Within GGA-PBEsol, Pd4GeSi (P4/mmm) is found to have a volume of 16 Å³ per atom.

Within GGA-PBEsol, Ru3AsP (P-3m1) (2 + 2 superlattice) is found to have a volume of 14 Å³ per atom.

AgInSeS (Pm) (1 + 1 superlattice) was studied in GGA-PBEsol, where its volume equals 26 Å³ per atom.

Within GGA-PBEsol, BaLaCuSe3 (P2_1/m) is found to have a volume of 28 Å³ per atom.

β-cristobalite-type GeO2 (I-42d) was studied in PET-MAD-S 1.6 (machine-learned potential), where its volume equals 16 Å³ per atom. Experiment gives GeO2 (P42/mnm) a volume of 9.26 Å³/atom (diffraction).

Pd2AgGa (P4/mmm) was studied in GGA-PBEsol, where its volume equals 15 Å³ per atom.

Cr3Mo3Ge2 (R32) (1 + 1 superlattice) was studied in r²SCAN, where its volume equals 13 Å³ per atom.

Within rev-vdW-DF2, Ga4TeSeS2 (P3m1) (1 + 1 superlattice) is found to have a volume of 25 Å³ per atom.

Within MACE-MPA-0 (machine-learned potential), MoFeIr2 (P4/mmm) is found to have a volume of 14 Å³ per atom.

Within optPBE-vdW, CoMoAs2 (P6_3/mmc) is found to have a volume of 15 Å³ per atom.

Within PET-OMat-S (machine-learned potential), LaYNi2Au (Amm2) (3 + 3 superlattice) is found to have a volume of 21 Å³ per atom.

Within r²SCAN, TiRhNi4 (F-43m) is found to have a volume of 12 Å³ per atom.

Within r²SCAN, cobalt monosilicide (CoSi) (Pnma) is found to have a volume of 11 Å³ per atom.

Within HSE, Mo2IrCo (I4/mmm) is found to have a volume of 14 Å³ per atom.

MgLa2C2 (I4/mmm) was studied in GGA-PBEsol, where its volume equals 21 Å³ per atom.

Within r²SCAN, LaPt4 (I4/mmm) is found to have a volume of 19 Å³ per atom.

Within r²SCAN, BaSr2CaIr4 (Pm) (1 + 1 superlattice) is found to have a volume of 28 Å³ per atom.

Within GGA-PBEsol, Mg2SnSiN4 (Cm) (1 + 1 superlattice) is found to have a volume of 12 Å³ per atom.

CdHgSe2 (R-3m) was studied in r²SCAN, where its volume equals 23 Å³ per atom.

Within r²SCAN, CaMgZn2O2S2 (P3m1) (2 + 2 superlattice) is found to have a volume of 16 Å³ per atom.

Within PET-MAD-S 1.6 (machine-learned potential), ZrTiSi (Pma2) (2 + 2 superlattice) is found to have a volume of 18 Å³ per atom.

Au2In3 (P-3m1) was studied in GGA-PBEsol, where its volume equals 23 Å³ per atom.

Zn2SiGeP4 (Pm) (1 + 1 superlattice) was studied in r²SCAN, where its volume equals 20 Å³ per atom.

TiNbFe3Pt3 (Pmmm) (2 + 2 superlattice) was studied in MACE-MPA-0 (machine-learned potential), where its volume equals 14 Å³ per atom.

Within MACE-MPA-0 (machine-learned potential), LaGdTa2O8 (P2) (1 + 1 superlattice) is found to have a volume of 14 Å³ per atom.

D019 Ti3Sn was studied in GGA-PBEsol, where its volume equals 17 Å³ per atom.

Co5Cu (P-6m2) was studied in GGA-PBEsol, where its volume equals 11 Å³ per atom.

Within MEAM (force field), Mn2FeCo (Amm2) (1 + 1 superlattice) is found to have a volume of 12 Å³ per atom.

IrGa2 (C2/m) was studied in PET-OMAD-S (machine-learned potential), where its volume equals 15 Å³ per atom. When IrGa2 (Cmcm) is measured, the volume is 15.32 Å³/atom (diffraction).

Within r²SCAN, rock-salt lanthanum nitride (Fm-3m) is found to have a volume of 19 Å³ per atom. As measured, it has a volume of 18.30 Å³/atom (diffraction).

Within GGA-PBEsol, PbSeS (P4/nbm) (2 + 2 superlattice) is found to have a volume of 25 Å³ per atom.

VCo3 (Pm-3m) was studied in SevenNet-l3i5 (machine-learned potential), where its volume equals 11 Å³ per atom. Experiment gives VCo3 (P6/mmm) a volume of 11.21 Å³/atom (diffraction).